Simulation summary

AlCo₃W₂ (space group P4/mmm, no. 123) was studied in PBEsol, where its DOS within ~0.2 eV of E_F equals 0.502 states/eV per atom.
HgGeSe (space group C2/m, no. 12) was studied in TM, where its computed E_gap equals 0.0 eV.
Al₂Sc₃Y₃N₈ (space group R3m, no. 160) was studied in AM05 (remark: doubtful: the gap is so narrow that the bands may be crossed or inverted), where its computed E_gap equals 0.1 eV.
PuTe (plutonium telluride) (space group Pm3̄m, no. 221) was studied in vdW-DF2, where its mean atomic volume equals 32 Å³ per atom. Experimentally, PuTe (Fm-3m) has a volume of 29.55 Å³/atom (diffraction).
Within PBEsol, Ge₂SnS₃ (space group P3̄m1, no. 164) is found to have a computed E_gap of 0.0 eV.
Au₂Ti (space group I4/mmm, no. 139) ([100], [001] shear strain component = +1.2%) was studied in PBEsol, where its avg. NN distance r_NN equals 2.775 Å, its shortest Au–neighbor distance in the first coordination shell equals 2.775 Å and its first-shell Au bond distance (max.) equals 2.833 Å.
Sn₂InZn₂ (space group I4/mmm, no. 139) was studied in PET-OMAD-S (machine-learned potential) (remark: without LO-TO splitting), where its top zone-centre optical mode equals 169 cm^-1.
Within PBEsol+DMFT, Fe13Ge3 (space group Pm-3m) (-0.75% uniaxial strain along [110]) is found to have a computed E_gap of 0.0 eV.
Within PBEsol, InSiO3 (space group P-31m) (on the lattice of InGeO3) is found to have a directionally averaged hole effective mass (harmonic mean) of 1.003 m₀, a G_VRH of 51.68 GPa, a Hill Young's modulus E_H of 128.8 GPa, a C11 of 191.0 GPa and a C12 of 64.23 GPa.
CuAg₂PS₄ (space group I4̄2m, no. 121) was studied in MACE-MPA-0 (machine-learned potential), where its enthalpy of formation equals -0.2 eV/atom.
Within r2SCAN, CdI₃ (space group C2, no. 5) ((100)-plane biaxial strain: +2.4%) is found to have a mean atomic volume of 48 Å³ per atom.
Within HSE06, ZrPb₂O₂Se₂ (space group I4/mmm, no. 139) (uniaxially strained by +1% along [110]) is found to have an average electron effective mass of 0.30 m₀.
Ga₂Al₃MnY₃ (space group P6̄2m, no. 189) was studied in PBEsol+DMFT, where its computed E_gap equals 0.0 eV.
Al₂Ti₆Ni₃Ir (space group P3m1, no. 156) was studied in PBEsol, where its density equals 6.942 g/cm^3, its avg. NN distance r_NN equals 2.480 Å, its a-axis length equals 4.325 Å, its unit-cell parameter c equals 10.48 Å and its mean radius of the first coordination shell around the titanium site equals 2.806 Å.
Within PBEsol, ErTlS2 (space group R-3m) is found to have an a-axis length of 3.955 Å, a unit-cell parameter c of 21.72 Å, a density of 7.379 g/cm^3 and an avg. NN distance r_NN of 2.817 Å. Experiment gives it a = 4.02, c = 22.47 Å (alpha-NaFeO2 type) and a density of 6.9 g/cm³ (alpha-NaFeO2 type).
Within r2SCAN, Pb₄Au₃SrBaAs (space group Pmm2, no. 25) is found to have a DOS within ~0.2 eV of E_F of 0.476 states/eV per atom.
Nb₂TaSi₂ (space group P4/mbm, no. 127) ((110)-plane biaxial strain: +1.6%) was studied in r2SCAN, where its a-axis length equals 6.727 Å, its unit-cell parameter c equals 3.559 Å, its density equals 8.725 g/cm^3, its avg. NN distance r_NN equals 2.542 Å, its shortest Si–neighbor distance in the first coordination shell equals 2.407 Å and its first-shell Si bond distance (max.) equals 2.716 Å.
Within HSE06, PbCs₂Te₂ (space group Ibam, no. 72) ((001)-plane biaxial strain: -1.2%) is found to have a computed E_gap of 2.1 eV.
ordered GaTe₀.₅Se₀.₅ (space group P6₃mc, no. 186) was studied in r2SCAN+D3(BJ) (remark: doubtful), where its lowest optical phonon frequency at Γ (imaginary shown as negative) equals 30.59 cm^-1.
Within HSE06, ordered GaSbSe₁.₅Te₁.₅ (space group Imm2, no. 44) (at the lattice parameters of Sc₂Sb₂Se₃Te₃) is found to have a computed E_gap of 0.0 eV.
PtSe2 (space group R-3m) was studied in rev-vdW-DF2, where its bulk modulus B_0 equals 40 GPa.
Y2TiLi6 (space group P6/mmm) was studied in LDA, where its magnetic moment equals 0.0 Bohr magnetons per atom.
Cs2PbF6 (space group Fm-3m) was studied in TM (remark: doubtful: it includes the strain energy of another functional's geometry), where its enthalpy of formation equals -2.5 eV/atom.
Within PBEsol, Rh₃Mn₂In (space group P4/mmm, no. 123) (uniaxially strained by +1.6% along [001]) is found to have an a-axis length of 3.033 Å, a unit-cell parameter c of 9.364 Å, a density of 10.28 g/cm^3, an avg. NN distance r_NN of 2.624 Å, a shortest In–neighbor distance in the first coordination shell of 2.768 Å and a first-shell In bond distance (max.) of 3.205 Å.